Calculations on rhombohedral antimony telluride (R-3m, rhombohedral) (uniaxial strain ε = -0.8% along [1-100]) with r²SCAN+rVV10 yield a mean atomic volume of 32.8 Å³/atom. In experiments on unstrained Sb2Te3 (R-3m), the volume is 31.97 Å³/atom (302 K, diffraction).
Calculations on Cu2Al2SSe3 (C2, monoclinic) with r2SCAN yield a lowest zone-centre optic mode frequency (negative when imaginary) of 66.15 cm⁻¹.